According to rev-vdW-DF2, MoSiO₂ (#156) (at 4 GPa) has a density of states within about 0.2 eV of the Fermi energy of 0.310 states/eV per atom and an avg. Fermi velocity vF of 5.755 10⁵ m/s.

At the r2SCAN+D4 level, C8H8O2Te2 (P-1) (remark: doubtful: it includes the strain energy of another functional's geometry) shows a formation energy per atom of -0.10 eV atom⁻¹.

According to SCAN+rVV10, Hf₂AuAl (#139) has an average volume per atom of 18.0 Å³ per atom.

According to r2SCAN, Nb₃Ni₄ (#139) has a crystal density of 8.838 g/cc, an average nearest-neighbor distance of 2.583 Å, a unit cell dimension a of 3.156 Å, a lattice constant c of 19.38 Å and an avg. 1NN shell distance (Nb site) of 2.804 Å.

According to MACE-MPA-0 (machine-learned potential), Cr₆GaGe (#200) ((001)-plane biaxial strain: -1.2%) has an average volume per atom of 11.9 Å³ per atom.

At the PET-OMat-S (machine-learned potential) level, Lu₃RhO (#167) shows a lowest q = 0 optical phonon frequency ν_opt (minus sign if imaginary) of 29.90 cm^-1.

When Al (Fm-3m) is measured, the bulk modulus is 70 GPa (typical value). According to vdW-DF-cx, Al (Fm-3m) has a bulk elastic modulus of 83 GPa.

According to SevenNet-0 (machine-learned potential), BaMnOsO₆ (#149) has a Voigt–Reuss–Hill shear modulus of 27.17 GPa, an E_Hill of 73.30 GPa, an elastic constant C11 of 139.8 GPa, an elastic constant C12 of 83.86 GPa, an elastic constant C13 of 50.66 GPa and an elastic constant C33 of 101.8 GPa.

According to rVV10, C₆H₆N₂O₂Te (#2) has a bulk elastic modulus of 14 GPa.

According to LDA, Nb₄Ru₅Pt (#12) has a density of states within about 0.2 eV of the Fermi energy of 0.649 states/eV per atom.

According to PBEsol, TiMnCo4 (F-43m) has a bulk elastic modulus of 189 GPa.

According to r2SCAN, Mg₂In₃GaO₈ (#166) has an average volume per atom of 12.2 Å³ per atom.

At the LDA level, ordered In₀.₆Ga₀.₄N (#119) (remark: doubtful: it includes the strain energy of another functional's geometry) shows a formation energy per atom of -0.52 eV atom⁻¹.

At the PET-MAD-S 1.6 (machine-learned potential) level, Mo₂ZnO₄ (#227) (uniaxially strained by +1.5% along [110]) shows a strain energy of 0.301 meV atom⁻¹ and a longitudinal stress in uniaxial tension (+) or compression (−) of 0.495 GPa.

According to PBEsol, TaNbAu8Ag2 (P4/mmm) (-1.5% uniaxial strain along [001]) has a density of states within about 0.4 eV of the Fermi energy of 0.472 states/eV per atom and a longitudinal stress in uniaxial tension (+) or compression (−) of -0.737 GPa.

According to PBEsol, CaCoF₅ (#12) ((001) plane strained biaxially by -3%, remaining dimensions unchanged) (remark: doubtful: the cell isn't fully relaxed) has a magnetization M of 0.00 μB/atom.

Experimentally, unstrained Ag3Sn (Pmmn) has a band gap of 0 eV (a metal, no gap). At the HSE06 level, Ag₃Sn (#225) (constrained to the Pd₃Sn lattice) shows a theoretical bandgap of 0.00 eV.

At the PBEsol level, potassium hexafluorotantalate (#166) shows a photon energy at which the absorption coefficient reaches 10 μm⁻¹ of 6.559 eV, a spectral reflectance at 589 nm of 4.004 %, a real part of the complex refractive index at 589 nm of 1.500, an extinction coefficient k at 589 nm of 0.000, a real part of the complex refractive index at 193 nm of 2.056 and an extinction coefficient k at 193 nm of 0.029.

At the HSE06 level, Ag3SO3F3 (R3) shows a theoretical bandgap of 1.66 eV.

According to PET-OMAD-S (machine-learned potential), Sc2In2AlN5 (R3m) has a Voigt–Reuss–Hill shear modulus of 120.8 GPa, an E_Hill of 299.4 GPa, an elastic constant C11 of 370.2 GPa, an elastic constant C12 of 120.2 GPa, an elastic constant C13 of 88.27 GPa and an elastic constant C33 of 391.8 GPa.

At the r2SCAN+rVV10 level, Zr4Pt2NiPd (P1) (P1 order with 67% unlike pairs) (remark: doubtful: it includes the strain energy of another functional's geometry) shows an energy relative to the Pm ordering of -2.177 meV atom⁻¹.

According to PBEsol, SnLaCuAsP (#8) has a crystal density of 6.256 g/cc, an average nearest-neighbor distance of 2.572 Å, a unit cell dimension a of 7.620 Å, a unit-cell edge length b of 13.92 Å, a lattice constant c of 6.411 Å and a β (conventional cell) of 90.58 °.

According to PBEsol, Cu₆In₂SnSb (#187) has a formation energy per atom of 0.08 eV atom⁻¹.

At the SCAN level, K₂SnAs₂ (#72) (uniaxially strained by -0.8% along [010]) shows a theoretical bandgap of 1.21 eV.

In experiments on HgI (I4/mmm), the band gap is 2.37 eV (at 300 K, by optical absorption, on a single crystal). According to evGW0@r2SCAN, mercury(I) iodide (#139) ((001)-plane biaxial strain: -2%) has a theoretical bandgap of 2.83 eV.

At the LDA level, LaCuOS (P4/nmm) (on the lattice of LaCuOSe) shows a mh* (harmonic average over directions) of 0.803 m0.

According to PBEsol, Nb2MnAu9 (P4/mmm) (remark: doubtful) has a lattice constant c of 12.03 Å.

At the PBEsol level, ordered Ga₀.₂₅Al₀.₇₅P (#25) ((100) plane strained biaxially by +1.5%, remaining dimensions unchanged) shows an average nearest-neighbor distance of 2.384 Å, a shortest Ga–neighbor distance in the first coordination shell of 2.381 Å and a longest Ga–X distance (X = first-shell neighbor) of 2.391 Å.

At the r2SCAN+D3(BJ)-ATM+SOC level, Ta₂Sn₂S₇Se (#156) shows an average volume per atom of 21.8 Å³ per atom.

According to PBEsol, Sb₂AsTe (#166) has a density of states within about 0.4 eV of the Fermi energy of 0.551 states/eV per atom.

According to MACE-MPA-0 (machine-learned potential), Ta2Ir5RuSi4 (I4/mmm) has an average volume per atom of 13.9 Å³ per atom.

According to PBEsol, TiIrCoCu (F-43m) has an elastic constant C12 of 216.3 GPa, an elastic constant C44 of 115.5 GPa, a largest atomic spin magnetic moment of 0.458 μ_B and a Hill-averaged Poisson ratio of 0.400.